First-principles data

BaFeAsO6 (P312, No. 149) by r²SCAN (remark: not the ground state) → volume 13 Å³ per atom
Cs2ThAu2Te4 (C2/m, No. 12) by MS0 → volume 39 Å³ per atom
ZnCN2 (I-4m2, No. 119) by PET-OMat-S (machine-learned potential) → volume 13 Å³ per atom [lab value: ZnCN2 (I-42d): volume 13.16 Å³/atom (293 K, diffraction)]
ordered In0.5Al0.5Sb (P3m1, No. 156), (0001)-plane biaxial strain: -0.75% by r²SCAN → volume 32 Å³ per atom
RbCd4P2As (P4/mmm, No. 123) by r2SCAN+SOC → volume 26 Å³ per atom
Co2AlSi (Immm) by HSE12s (remark: doubtful) → volume 11 Å³ per atom
CdZn5SSe5 (Pm, No. 6) by r²SCAN → volume 23 Å³ per atom
NbCdI4 (C2/m, No. 12) by r2SCAN+rVV10 → volume 34 Å³ per atom
Nb5VMo2 (C2), -1.5% uniaxial strain along [100] by PBEsol → volume 16 Å³ per atom
ordered BaMg1.5Zn0.5 (R-3m, No. 166) by r²SCAN → volume 32 Å³ per atom
La3Al2 (Immm) by r²SCAN → volume 29 Å³ per atom
Cd3SnS3Se (R3m, No. 160) by r²SCAN → volume 22 Å³ per atom
SrBi2ZrO6 (R3, No. 146), under an applied pressure of 2 GPa by PBEsol → volume 15 Å³ per atom
beta-GaS, uniaxial [0001] strain of +2.25% by vdW-DF-C09 → volume 22 Å³ per atom [lab value: unstrained GaS (P63/mmc): volume 21.57 Å³/atom (diffraction)]
TaBiO5 (P4/n, No. 85) by optB88-vdW → volume 14 Å³ per atom
CaCdAl8O14 (C2, No. 5) by PBEsol → volume 12 Å³ per atom
Si5C3 (R3m, No. 160) by r²SCAN → volume 12 Å³ per atom
Pd2Tl3 (P-3m1), -2.4% biaxial strain in the (10-10) plane by vdW-DF → volume 25 Å³ per atom
NaAgSe (P6_3/mmc, No. 194) by PET-MAD-S 1.6 (machine-learned potential) → volume 22 Å³ per atom
SrLuCuSe3 (Cmcm, No. 63) by HSE06 → volume 24 Å³ per atom
ZrPtGeSi (Pmn2_1, No. 31) by HSE12s → volume 17 Å³ per atom
CaCo2BP (I4mm, No. 107) by MS-B86bl → volume 14 Å³ per atom
Li2SiF6 (P-31m) by PBEsol → volume 9 Å³ per atom
Cd4LaY (F-43m) by HSE06 → volume 25 Å³ per atom